Within DFT (PBEsol), a (100) film of LaAuGaAl2 (about 9 Å thick ({100} on the underlying tetragonal axes)) is found to have a WF of 4.1 eV.
The (111) surface of Fe (Fm-3m) (7.9 Å film) was studied in r2SCAN meta-GGA (remark: doubtful), where its WF equals 4.8 eV. As measured, Fe (Im-3m) has a work function of 4.81 eV ((111) face).
The (11-20) surface of Ti4C2SbP (P-6m2) (6.3 Å film) was studied in HSE06 hybrid DFT, where its WF equals 4.0 eV.
Co<sub>2</sub>AgCu(11-20) surface (R-3m, rhombohedral) (5.2 Å thick film) was studied in DFT (PBEsol), where its WF equals 4.4 eV.
A thin (001)-oriented layer of ScZrBi (film thickness ~8 Å, plane indexed on the ordered lattice, Hf replacing the outermost Sc atoms) was studied in DFT (PBEsol), where its WF equals 3.6 eV.
The (100) surface of WRh2Cu (I4/mmm) (3.9 Å film) was studied in r²SCAN+SOC, where its WF equals 5.0 eV.
Cr<sub>2</sub>Rh<sub>2</sub>C(10-11) surface (R-3m, rhombohedral) (7.0 Å thick film) was studied in r2SCAN meta-GGA (remark: doubtful), where its WF equals 4.5 eV.
Within rVV10, a two-dimensional crystal of NiSeS (R-3m, rhombohedral) (2-layer-thick film) is found to have a WF of 5.2 eV.
Ta<sub>3</sub>MoGa<sub>2</sub>C<sub>2</sub>(11-20) surface (P3m1, trigonal) (4.6 Å thick film) was studied in HISS+SOC, where its WF equals 3.9 eV.
ordered AgTe<sub>1.5</sub>S<sub>0.5</sub>(010) surface (Cc, monoclinic) (18.1 Å thick film) was studied in WC, where its WF equals 4.2 eV.
Within HSEsol, Ta<sub>4</sub>W<sub>3</sub>(010) surface (Cm, monoclinic) (6.4 Å thick film) is found to have a WF of 4.2 eV.
Within HSE06 hybrid DFT, a two-dimensional crystal of Zr<sub>6</sub>S<sub>3</sub>Se<sub>8</sub>Cl (two solute atoms far from each other) (remark: doubtful) is found to have a WF of 5.1 eV.